DFT results

- orthorhombic OsB2 in Pmmn, #59: DFT-LDA elastic constant C33 832 GPa, elastic constant C44 214 GPa, elastic constant C66 206 GPa
- Ni3P in I-4, #82: r2SCANh elastic constant C33 304 GPa, elastic constant C44 73.0 GPa, elastic constant C66 84.4 GPa
- cubic ZnS: optB88-vdW elastic constant C33 97.9 GPa, elastic constant C44 45.5 GPa, elastic constant C66 45.5 GPa; vs observed: C44 46.1 GPa (at room temperature, on a single crystal)
- Ti2SnC MAX phase: LAK elastic constant C33 275 GPa, elastic constant C44 101 GPa, elastic constant C66 94.5 GPa